According to HSE06, a (10-10)-oriented surface of LaNiAl4Ge2 (R-3m, #166) (thickness t = 5.9 Å) has a work function Φ of 4.08 eV.
According to HSE06, a neutral Mo-on-Ta antisite (next to 8 Ta) in Ta7Mo (P-1) (32-atom cell, Ta-rich) (remark: doubtful: it includes the strain energy of another functional's geometry) has a defect formation energy of -0.07 eV.
According to HSE06, neutral Pd(i) in PdTe (R3m, #160) (30-atom supercell, Te-rich conditions) (remark: doubtful: it includes the strain energy of another functional's geometry) has a defect formation energy of 0.80 eV.
At the r²SCAN+rVV10 level, Al(Cu) in orthorhombic SrCuO2 (1 out of 8) (remark: doubtful: it includes the strain energy of another functional's geometry) shows a substitution energy of -3.87 eV.
At the rVV10 level, WMoSSe3 (P21/m, #11) shows a volume of 20.7 Å3/atom.
According to LAK, a sheet of SrBi2O4 (R-3m) (1 layer) has an ionization potential of 4.60 eV.
According to SevenNet-0+D3(BJ) (machine-learned potential), K2LiAlH6 (Fm-3m, #225) has a shear modulus (VRH average) of 22.70 GPa, an aggregate Young's modulus Y (VRH) of 56.60 GPa, a single-crystal elastic constant C11 of 58.49 GPa, a single-crystal elastic constant C12 of 26.65 GPa, a single-crystal elastic constant C44 of 28.78 GPa and a ν (Hill average) of 0.247.
As measured, PdSeO3 (P21/m) has a volume of 15.14 Å³/atom (193 K, diffraction). According to LDA, PdSeO3 (P21/m, #11) has a volume of 13.5 Å3/atom.